According to DFT (PBEsol), TaCo7 (Fm-3m) has a cell volume per atom of 11.2 A^3/atom.
According to HSE06@PBE, NaSbO3 (Cmcm) (+2% uniaxial strain along [010], other dimensions held) has a computed smallest direct gap of 2.271 eV. In the lab, unstrained NaSbO3 (ilmenite, R-3) shows a band gap of 3.6 eV.
At the DFT (PBEsol) level, Mg2SiGeO6 (C2/m) shows a cell volume per atom of 8.7 A^3/atom.
At the RPA@r2SCAN level, B19 TiPt (Pmma) shows a ΔEf of -0.96 eV atom⁻¹.
At the DFT (PBEsol) level, famatinite (Cu3SbS4) (+0.8% strain applied along the [110] axis) shows a cell volume per atom of 19.0 A^3/atom. In the lab, unstrained Cu3SbS4 (I-42m) shows a volume of 19.55 Å³/atom (diffraction).
At the DFT-LDA level, Ca3STe2 (P-3m1) shows an elastic stiffness c13 of 33.53 GPa, an elastic stiffness c33 of 84.08 GPa, an elastic stiffness c44 of 41.71 GPa, a ν_VRH of 0.231, a longitudinal sound velocity vl (polycrystalline) of 4.782 km/s and an isotropic aggregate VS of 2.829 km/s.
According to DFT (PBEsol), SrCr2O5 (P2_1/m) has a cell volume per atom of 12.6 A^3/atom.
According to PET-OMAD-S (machine-learned potential), Hf2V3Rh (R-3m) has a G_VRH of 43.42 GPa, an E_Hill of 119.4 GPa, an elastic stiffness c11 of 200.6 GPa, an elastic stiffness c12 of 141.1 GPa, an elastic stiffness c13 of 125.9 GPa and an elastic stiffness c33 of 247.0 GPa.